Na5CoO4 (Pbca): theory against experiment

Volume. Calculations give 13.53 Å³/atom with r²SCAN+U. Experiment gives 14.00 Å³/atom (diffraction).